In experiments on unstrained MoO4Zn (P2/c), the highest zone-centre phonon is 878 cm⁻¹ (powder, FT-Raman). We ran PET-OMat-S (machine-learned potential) on monoclinic MoO₄Zn (#13) (-4.5% isotropic strain within the (100) plane) (remark: without LO-TO splitting) and found that its top zone-centre optical mode is 813 cm⁻¹.
We ran HSE06 on tetragonal AlAuSe₄Si (#82) (remark: without LO-TO splitting) and found that its top zone-centre optical mode is 428 cm⁻¹.
When orthorhombic Ag₃CdIn₂Pd₃Pt₃ (#35) is calculated with PBEsol (remark: without LO-TO splitting), the top zone-centre optical mode is 194 cm⁻¹.
When monoclinic Cl₂Cs (#12) (using the CsBr₂ cell parameters) is calculated with PET-OMat-S (machine-learned potential) (remark: without LO-TO splitting), the top zone-centre optical mode is 360 cm⁻¹.
When tetragonal Ir₂RhV (#123) (-1% isotropic strain within the (110) plane) is calculated with PBEsol (remark: without LO-TO splitting), the top zone-centre optical mode is 235 cm⁻¹.
We ran PBEsol on W3Mo5 (C2) (remark: without LO-TO splitting) and found that its top zone-centre optical mode is 270 cm⁻¹.
When monoclinic Au₂CdSSeSnTe₂ (#8) is calculated with r²SCAN (remark: without LO-TO splitting), the top zone-centre optical mode is 282 cm⁻¹.
When orthorhombic ordered BaZn₂AlSi₀.₅Ge₀.₅ (#38) ([001] axis strained uniaxially by -1.5%) is calculated with PET-MAD-S 1.6 (machine-learned potential) (remark: without LO-TO splitting), the top zone-centre optical mode is 343 cm⁻¹.
We ran SevenNet-l3i5 (machine-learned potential) on RbBrF2 (R-3m) (-2.25% biaxial strain in the (0001) plane, other dimensions held) (remark: doubtful: it relaxed to a cell whose proportions differ from the given one's by over 8%; without LO-TO splitting) and found that its top zone-centre optical mode is 376 cm⁻¹.
We ran HSE06 on hexagonal AlHfNi₆ (#187) (remark: without LO-TO splitting) and found that its top zone-centre optical mode is 295 cm⁻¹.
When tetragonal Ba₂LaNbO₆ (#87) ([100] axis strained uniaxially by -1.6%) is calculated with PBEsol (remark: without LO-TO splitting), the top zone-centre optical mode is 761 cm⁻¹.
We ran r²SCAN+rVV10 on trigonal HfS₄Se₂Ta₂ (#164) (remark: without LO-TO splitting) and found that its top zone-centre optical mode is 357 cm⁻¹.
We ran PBEsol on Lu3GaInN5 (Imm2) (remark: without LO-TO splitting) and found that its top zone-centre optical mode is 616 cm⁻¹.
When rhombohedral ordered Cd₀.₈Zn₀.₂S₀.₂Te₀.₈ (#160) ((112̄0) biaxial strain, ε∥ = -1.5%, ε⊥ = 0) is calculated with HSE06 (remark: without LO-TO splitting), the top zone-centre optical mode is 281 cm⁻¹.
When tetragonal Al₂IrNb (#123) is calculated with r²SCAN (remark: without LO-TO splitting), the top zone-centre optical mode is 410 cm⁻¹.
We ran r²SCAN on Hf3Si2 (P4/mbm) (-3% biaxial strain in the (110) plane, other dimensions held) (remark: without LO-TO splitting) and found that its top zone-centre optical mode is 470 cm⁻¹.